First-principles data

Calculations on Li2CaSrH6 (P4/mmm) with GGA-PBEsol (remark: without LO-TO splitting) yield a maximum zone-center phonon frequency (no LO-TO splitting) of 1339 cm^-1.

Calculations on rhombohedral ordered In1.5Al0.5O3 (R3, No. 146) (-2.4% biaxial strain in the (0001) plane) with MACE-MPA-0 (machine-learned potential) (remark: without LO-TO splitting) yield a maximum zone-center phonon frequency (no LO-TO splitting) of 640 cm^-1.

With GGA-PBE, we obtain for potarite (PdHg) (P4/mmm) (remark: without LO-TO splitting) a maximum zone-center phonon frequency (no LO-TO splitting) of 147 cm^-1.

Calculations on tetragonal Ni2PtPd (I4/mmm, No. 139) with EAM (force field) (remark: without LO-TO splitting) yield a maximum zone-center phonon frequency (no LO-TO splitting) of 258 cm^-1.

Experimentally, unstrained SiO2 (P41212) has a highest zone-centre phonon of 1196 cm⁻¹ (powder, infrared spectroscopy). Calculations on α-cristobalite silica (P4_12_12, No. 92) (+3.6% biaxial strain in the (001) plane) with GGA-PBEsol (remark: without LO-TO splitting) yield a maximum zone-center phonon frequency (no LO-TO splitting) of 1200 cm^-1.

As measured, unstrained MgF2 (rutile, P42/mnm) has a highest zone-centre phonon of 511.2 cm⁻¹ (single crystal, 300 K, Raman spectroscopy). Calculations on rutile MgF2 (P42/mnm) (-3.6% biaxial strain in the (001) plane, other dimensions held) with PBE+D3 (remark: without LO-TO splitting) yield a maximum zone-center phonon frequency (no LO-TO splitting) of 558 cm^-1.

Calculations on Sn3PbSi (R3m) with PET-MAD-S 1.6 (machine-learned potential) (remark: without LO-TO splitting) yield a maximum zone-center phonon frequency (no LO-TO splitting) of 314 cm^-1.

With GGA-PBEsol, we obtain for Ba2SrO3 (P-3m1) (remark: without LO-TO splitting) a maximum zone-center phonon frequency (no LO-TO splitting) of 413 cm^-1.